First-principles data

Crystal; Space group; System; observed; Theory; Remark; Result
hafnium carbide; Fm-3m, no. 225; lattice fixed to that of TiC; -; SCAN; -; near-Fermi-level density of states (DOS, window half-width ≈ 0.2 eV) 0.115 states/eV per atom
FeMnO6Sc2; R3, no. 146; -; -; PET-OMat-S (machine-learned potential); not the ground state; volume 11.2 Å^3/atom
monoclinic zirconia; -; uniaxial [001] strain of -1%; unstrained ZrO2 (P21/c): band gap = 5.5 eV; HSE06@PBE; -; computed Eg 5.62 eV
HfO8Si2Sn; Pmmm, no. 47; -; -; GGA-PBE; -; "crystallographic density Dx 6.327 g cm⁻³; mean NN distance 1.900 Å; lattice constant a 2.974 Å; cell parameter along the b axis 6.459 Å; c 6.576 Å; ⟨dNN⟩ (Hf site, 6-fold coordination) 2.023 Å"
cubic perovskite barium zirconate; -; P = 12 GPa; BaZrO3 (Pm-3m) at ambient pressure: volume = 14.73 Å³/atom (diffraction); GGA-PBEsol; -; volume 13.8 Å^3/atom
Mo4FeCoB4; P4/m; +1% biaxial strain in the (110) plane; -; DFT-LDA; -; "near-Fermi-level density of states (DOS, window half-width ≈ 0.2 eV) 0.605 states/eV per atom; spin polarisation in the vicinity of the Fermi level -12.87 %; largest local spin magnetic moment μ_spin 2.048 μ_B"
InGaPSb; R3m; -; -; GGA-PBE; -; "lattice constant a 4.286 Å; c 21.43 Å; crystallographic density Dx 4.929 g cm⁻³; mean NN distance 2.594 Å; shortest P nearest-neighbour distance 2.559 Å; largest P–ligand distance in the first coordination shell 2.568 Å"
silicon carbide; P3m1, no. 156; -; SiC (R3m): volume = 10.33 Å³/atom (diffraction); GGA-PBE; -; volume 10.7 Å^3/atom
PbMnTe2; C2/m; -; -; GGA-PBE; -; volume 29.5 Å^3/atom
TiNiGeSi; Pm; -; -; MACE-MPA-0 (machine-learned potential); -; formation energy per atom -0.38 eV/atom
GaGeLu; P-6m2, no. 187; -; -; MACE-MPA-0 (machine-learned potential); -; "polycrystalline shear modulus in the Voigt-Reuss-Hill approximation 32.17 GPa; Young's modulus (Voigt–Reuss–Hill average) 84.44 GPa; C11 103.7 GPa; C12 67.27 GPa; C13 50.28 GPa; C33 133.1 GPa"
bismuth chloride; C2/m, no. 12; lattice fixed to that of BiBr3; -; PBE+D3(BJ); -; "mean NN distance 2.753 Å; ⟨dNN⟩ (Cl site, 2-fold coordination) 2.753 Å"
ZrPtGe; F-43m; -; -; AM05; without LO-TO splitting; top zone-centre optical mode 218 cm-1
cubic Laves phase MgZn2; -; -; MgZn2 (P63/mmc): bulk modulus = 60.2 GPa (single crystal, Hill average of measured single-crystal elastic constants); RPBE; -; incompressibility 65 GPa
SnMoO5; Amm2; -; -; DFT-LDA; -; computed Eg 0.00 eV
CHfN4Ti4; R3m, no. 160; uniaxial [11-20] strain of +1%; -; GGA-PBE; -; "c 37.26 Å; crystallographic density Dx 7.109 g cm⁻³; mean NN distance 2.148 Å; shortest Hf nearest-neighbour distance 2.230 Å; largest Hf–ligand distance in the first coordination shell 2.259 Å; average transverse strain -0.229 %"